| formula | symmetry | case | functional | remark | result | measured |
|---|---|---|---|---|---|---|
| NbAg | P4/mmm, tetragonal | - | r²SCAN | - | density 9.645 g/cc; mean nearest-neighbor separation 2.760 Å; a-axis length 2.760 Å; lattice parameter c 4.539 Å; minimum pair distance r_min around Ag sites 2.760 Å | - |
| FeF2 | P42/mnm | - | LDA (VWN) | - | magnetic moment per atom 1.33 Bohr magnetons per atom | FeF2 (amorphous): saturation moment per atom 1.3 μB (film, approximate; saturated at high field, below 21 K, magnetization) |
| WTe2 | - | two-dimensional crystal | LDA | - | orientationally averaged effective hole mass (harmonic average) 0.428 m_e; average in-plane Young's modulus of the sheet 99.70 N/m | - |
| ZnSn2O3 | P4/nmm, tetragonal | - | rev-vdW-DF2 | - | atomic volume 17.3 Å³/atom | - |
| SnGeS2 | Pmn21 | - | PET-MAD-S 1.6 (machine-learned potential) | doubtful: it includes the strain energy of another functional's geometry | E_form -0.37 eV atom⁻¹ | - |
| Nb2TiVO8 | Pmmm, orthorhombic | - | LAK | - | electronic density of states near the Fermi level (within about 0.4 eV) 0.354 states/eV per atom; spin polarisation in the vicinity of the Fermi level 59.72 %; max. atomic spin moment m_s 1.579 Bohr magnetons | - |
| ThCN | C2/m, monoclinic | - | PBEsol | - | minimum optical phonon frequency ω_min at the Γ point (imaginary modes negative) 93.72 cm⁻¹; orientationally averaged electronic relative permittivity ε_r,∞ 7.543; long-wavelength refractive index n_∞ averaged over polarisation directions 2.746 | - |
| CuInSe2 | - | two-dimensional crystal, at the lattice parameters of CuInTe2 | PBE | - | E_vac − E_CBM 4.66 eV | - |
| Pb2AsVO6 | P4/mmm | - | r²SCAN | - | magnetic moment per atom 0.12 Bohr magnetons per atom | - |
| LaTe3 | - | sheet | PBE | - | electronic density of states near the Fermi level (within about 0.2 eV) 0.218 states/eV per atom | - |
| B1 SnC | - | - | PBE | - | elastic modulus C44 91.94 GPa; VRH Poisson's ratio 0.225; longitudinal sound velocity v_l (polycrystalline) 5.514 km s⁻¹; polycrystalline transverse sound velocity 3.285 km s⁻¹; elastic Debye temperature θ_D 444.8 K | - |
| ordered PbS0.5Se0.5 | - | two-dimensional crystal, both in-plane lattice constants changed by +2% | PBE | - | m_e* 0.19 m_e | - |
| InScN2 | P-4m2 | -1% biaxial strain in the (001) plane | PBEsol | - | a-axis length 3.465 Å; lattice parameter c 4.916 Å; density 5.284 g/cc; mean nearest-neighbor separation 2.106 Å; shortest In nearest-neighbour distance 2.162 Å; first-shell In bond distance (max.) 2.162 Å | - |
| Na2TeO3 | Pma2 | - | rVV10 | - | density 3.810 g/cc; mean nearest-neighbor separation 2.049 Å; a-axis length 10.64 Å; b 4.844 Å; lattice parameter c 3.746 Å; average distance from the Na site to its first coordination shell 2.276 Å | - |
| Mn3Al | I4/mmm, tetragonal | - | PBEsol | - | magnetic moment per atom 0.36 Bohr magnetons per atom | - |
| rock-salt PbSe | - | uniaxial strain ε = +1% along [110] | GW (G0W0 from PBEsol) | - | calculated min. direct gap 0.707 eV | unstrained PbSe (rocksalt, Fm-3m): smallest direct gap 0.29 eV (300 K) |
| orthorhombic BiF3 | - | - | PBE+D3(BJ) | - | E_form -2.49 eV atom⁻¹ | formation enthalpy -899.6 kJ/mol (solution calorimetry) |
| Pb2TiSnO6 | I4/m | - | PBE | - | minimum optical phonon frequency ω_min at the Γ point (imaginary modes negative) -55.36 cm⁻¹ | - |
| TaNiSi2 | I4/mmm, tetragonal | pressure: 7.5 GPa | PBEsol | - | calculated energy gap 0.00 eV | - |
| Sb2SSeTe | R3m | - | PBE+D3(BJ) | - | minimum optical phonon frequency ω_min at the Γ point (imaginary modes negative) 48.76 cm⁻¹ | - |
| AuAgPb3 | C2, monoclinic | uniaxial strain ε = -3% along [001] | PBEsol | - | electronic density of states near the Fermi level (within about 0.2 eV) 0.425 states/eV per atom; E_strain 0.850 meV/atom; uniaxial stress (+ tensile, − compressive) -0.298 GPa | - |
| ScAl3O6 | R3 | +3.6% uniaxial strain along [0001] | r²SCAN | - | calculated min. direct gap 5.907 eV | - |
| ordered In0.5Ga0.5P | P3m1, trigonal | - | r²SCAN | - | atomic volume 22.9 Å³/atom | - |
| tetragonal perovskite SrTaNO2 | - | under biaxial strain of +4.5% in the (100) plane | r²SCAN | - | calculated min. direct gap 1.279 eV | unstrained SrTaNO2 (I4/mcm): optical gap 2.1 eV (powder, diffuse reflectance onset) |